Calculated properties

optB88-vdW run on WMoS2Se2 in P-6m2, no. 187, -1.5% equibiaxial strain in (0001) finished: calculated Eg^dir = 0.889 eV [expt.: WMoS2Se2 (alloy, P63/mmc): optical gap = 1.74 eV (nanostructure, UV-Vis absorbance)]
DFT-PBE run on Hf2TiSnS8, ultrathin sheet, in-plane εxx = εyy = +0.8% finished: calculated Eg^dir = 0.685 eV
DFT-PBE run on ZrCuSiAs in P4/nmm, no. 129 finished: mean density of states in a window of roughly ±0.2 eV centred on EF = 0.182 states/eV per atom
rigid-ion Morse (force field) run on ordered Ge0.5Si0.5O2 in C2, no. 5, P = 4 GPa finished: cell volume per atom = 14.4 A^3/atom